DFT results

Compound  Space group  Case  experiment  Theory  Remark  Result
PdRu  P6̄m2  3/3 superlattice  -  r2SCAN  -  mass density 12.13 g cm⁻³; average nearest-neighbor distance ⟨dNN⟩ 2.660 Å; lattice parameter a 2.726 Å; unit cell dimension c 13.25 Å; mean interatomic distance between ruthenium and its 12 nearest neighbouring atoms 2.683 Å; mean interatomic distance between palladium and its 12 nearest neighbouring atoms 2.755 Å
SnGeTe₂  -  ultrathin sheet, 180°-twisted bilayer with Sn directly above non-interfacial Te  -  r2SCAN+rVV10  -  lattice parameter a 4.135 Å; average nearest-neighbor distance ⟨dNN⟩ 2.856 Å; vertical distance between the top and bottom atoms 13.87 Å; interlayer separation d (center to center) 8.426 Å
NiTe (nickel(II) telluride)  -  ultrathin sheet, bilayer, one layer rotated by 180°, Te over deeper-lying Te  -  HSE06+D3(BJ)  -  calculated bandgap energy 0.0 eV
BaCuBi  P63/mmc  -  -  HSE06  -  calculated bandgap energy 0.3 eV
Ir₄In₃Pb₃  P2/m  1/1 superlattice  -  HSE06  -  cell volume per atom 20 Å³ per atom
VPt  P4/mmm  -  -  LDA  -  density of states N(E) averaged over approximately EF ± 0.4 eV 0.804 states/eV per atom
Sn₃Te  P4/mmm  -  -  HSE06  -  calculated bandgap energy 0.0 eV
Pb₂CdSnSe₄  P2/m  -  -  MACE-MPA-0 (machine-learned potential)  -  GH 18.84 GPa; polycrystalline Young's modulus (Hill) 49.78 GPa; polycrystalline Poisson's ratio ν (Hill average) 0.321; aggregate compressional wave velocity VP 3.153 km/s; transverse acoustic velocity vT in polycrystalline form 1.619 km/s; elastic Debye temperature θD 178.3 K
SrZnPF  P4/nmm  -  volume = 18.31 Å³/atom (diffraction)  HSE06  -  cell volume per atom 18 Å³ per atom
WPtPd  Imm2  -  -  MACE-MPA-0 (machine-learned potential)  -  B0 296 GPa
MnP-type palladium monogermanide  Pnma  -  -  v2-sregTM  -  density of states N(E) averaged over approximately EF ± 0.4 eV 0.276 states/eV per atom
Fe₃Pt₄Ni  I4/mmm  -  -  rVV10  -  cell volume per atom 14 Å³ per atom
Ru2CuAl2  I4mm  -  -  rev-vdW-DF2  -  density of states N(E) averaged over approximately EF ± 0.4 eV 0.883 states/eV per atom
Hf₂Sc₄CuAu  Pmmm  1/1 superlattice  -  rSCAN  doubtful: it includes the strain energy of another functional's geometry  heat of formation -0.2 eV atom⁻¹
YScN₂  P4/mmm  1/1 superlattice  -  PBEsol  -  heat of formation -1.9 eV atom⁻¹
Nb3S  Pm-3n  -  -  PBEsol  -  density of states N(E) averaged over approximately EF ± 0.4 eV 0.549 states/eV per atom
Ta₃Ti₃WIr₅  Cmmm  2/2 superlattice  -  HSE06  -  density of states N(E) averaged over approximately EF ± 0.4 eV 0.459 states/eV per atom
YZrCo2Al  Imm2  -  -  PBEsol  -  cell volume per atom 17 Å³ per atom
Na₂Sr₂ZnHgBi₂  P4̄m2  3/3 superlattice  -  HSE06  -  hole conductivity effective mass (directional harmonic mean) 0.221 m₀
Cu2AlGaO4  P2/c  2 + 2 superlattice  -  PBEsol  -  conduction-band effective mass 0.57 m₀
SnZnSSe  P3m1  -  -  vdW-DF2  doubtful: it includes the strain energy of another functional's geometry  heat of formation -0.5 eV atom⁻¹
Ta6FeRu  C2/m  2 + 2 superlattice  -  PET-OMat-S (machine-learned potential)  -  GH 65.48 GPa; polycrystalline Young's modulus (Hill) 177.5 GPa; polycrystalline Poisson's ratio ν (Hill average) 0.356; aggregate compressional wave velocity VP 4.344 km/s; transverse acoustic velocity vT in polycrystalline form 2.056 km/s; elastic Debye temperature θD 269.7 K
ZrTiNi₂Pd₂  Cmmm  1/1 superlattice  -  PBEsol  -  calculated bandgap energy 0.0 eV
VCrB₂  Amm2  1/1 superlattice  -  r2SCAN  -  cell volume per atom 9 Å³ per atom